First-principles data

compound	space group	case	functional	remark	result	observed
layered perovskite KLaTiO₄	-	-	DFT-HSE06	-	calculated band gap 4.13 eV	band gap = 4.09 eV (powder)
Zr4FeCo	I422	-	DFT-r2SCAN	-	volume per atom 18.8 Å^3/atom	-
Cs₂AgIn₃F₁₂	R3̄m	-	DFT-HSE06	-	calculated direct gap E_g^dir 4.00 eV	-
TbCrTeO₆	P3̄1c	-	r2SCAN+U	4f moments left out	magnetization M 0.00 μB per atom	-
Al₃₂O	P4̄3m	ISPIN = 1	DFT-r2SCAN	-	volume per atom 15.8 Å^3/atom	-
SmHf2N3	I4/mmm	-	DFT-r2SCAN	-	volume per atom 13.0 Å^3/atom	-
Y₂Ir (010) surface	Pnma	-	DFT-r2SCAN	on (010), C next to Y, H to Ir and Y	r2SCAN E_act for surface dissociation of CH₄ (gas-phase initial state) 0.77 eV; energy barrier for CH₄ dissociation from the molecularly adsorbed state (r²SCAN) 0.92 eV; E_TS for CH₄ dissociation in r2SCAN 0.77 eV; r2SCAN dissociative adsorption energy of CH₄ (adjacent fragments) -0.55 eV	-
NdMgCu₄	F4̄3m	-	DFT-r2SCAN	-	bulk elastic modulus 95 GPa	-